When copper scandium selenide (CuScSe2) in #122 is calculated with GGA-PBEsol, the formation energy is -0.94 eV per atom.
We ran r²SCAN on Mg2NbN3 in C2/c and found that its volume is 12.3 Å³ per atom.
We ran HSE on YGaCO in #166 (using the YAlCO cell parameters) and found that its theoretical smallest direct gap is 2.616 eV.
We ran HSE on ScZrRuFe intermetallic in #216 ((001) plane strained biaxially by -2.25%) (remark: without LO-TO splitting) and found that its highest zone-center phonon is 296 cm⁻¹.
When La2CaAl intermetallic in #99 is calculated with MACE-MPA-0 (machine-learned potential), the bulk modulus is 29 GPa.
We ran r²SCAN on Rb2Li2PtO4 in C2/m and found that its electron effective mass is 3.13 electron masses.
When mercury chloride (HgCl2) in #156 is calculated with PET-OMat-S (machine-learned potential) (remark: doubtful: it includes the strain energy of another functional's geometry), the formation energy is -0.71 eV per atom. As measured, HgCl2 (Pnma) has a formation enthalpy of -224.3 kJ/mol, or -0.7749 eV/atom (298.15 K).
When indium gold antimonide (InAu2Sb) in #6 is calculated with GGA-PBEsol (remark: without LO-TO splitting), the highest zone-center phonon is 141 cm⁻¹.
We ran HSE on In2O3 in Pbcn (+0.75% uniaxial strain along [010]) and found that its theoretical smallest direct gap is 2.452 eV. As measured, unstrained In2O3 (cubic, Ia-3) has a band gap of 2.8 eV.
We ran GGA-PBEsol on KBaSeBr in #123 (using the KBaSeCl cell parameters) and found that its theoretical band gap is 2.13 eV.
We ran HSE12 on NbNi2 intermetallic in #227 and found that its theoretical band gap is 0.00 eV.
When CuAu2AsS4 in #121 is calculated with optB88-vdW, the density of states within about 0.2 eV of the Fermi level is 0.221 states/eV per atom.
We ran r²SCAN on BeZn5SSe5 in #6 (pressurized to 1.5 GPa) and found that its static dielectric constant is 8.9.
When SrCdSi in P63/mmc (on the lattice of SrAgSi) is calculated with GGA-PBEsol (remark: without LO-TO splitting), the highest zone-center phonon is 329 cm⁻¹.
We ran GGA-PBEsol on YRhPdZn intermetallic in #216 and found that its density of states within about 0.2 eV of the Fermi level is 0.520 states/eV per atom and its mean Fermi velocity is 4.262 10⁵ m/s.
We ran PET-OMat-S (machine-learned potential) on Ni3Sn4 intermetallic in #12 (pressurized to 10 GPa) (remark: without LO-TO splitting) and found that its highest zone-center phonon is 283 cm⁻¹.
When cadmium zinc oxide (CdZn5O6) in #25 is calculated with M08-HX, the theoretical band gap is 5.25 eV.
When lanthanum mercury hafnium phosphide (LaHgHfP3) in #11 (using the LaHgHfAs3 cell parameters) is calculated with r²SCAN, the density of states within about 0.4 eV of the Fermi level is 0.157 states/eV per atom.
When Al2SiGeP2 in #8 is calculated with GGA-PBEsol, the highest zone-centre vibration of the computed cell is 438.9 cm⁻¹ and the energy of mixing from AlSiP and AlGeP in the R3m structure is 17.23 meV/atom.
We ran r²SCAN on Cu2CdSnSTe3 in #8 (pressurized to 2 GPa) and found that its lattice constant a is 8.493 Å, its lattice constant b is 8.517 Å, its lattice constant c is 7.257 Å, its density is 5.984 g/cm³, its mean distance to the nearest neighbour is 2.441 Å and its shortest distance from Cu to its first shell of neighbours is 2.262 Å.
When potassium gold telluride (KAuTe2) in #127 is calculated with M08-SO, the theoretical band gap is 2.79 eV.
When CaCuSi3 in I4mm is calculated with WC, the density of states within about 0.2 eV of the Fermi level is 0.200 states/eV per atom.
When alpha-Ga4GeO8 in #12 is calculated with r²SCAN, the volume is 10.8 Å³ per atom. Experimentally, it has a volume of 10.84 Å³/atom (diffraction).
We ran vdW-DF2 on barium gold phosphide (Ba2AuP) in #225 and found that its theoretical smallest direct gap is 0.923 eV.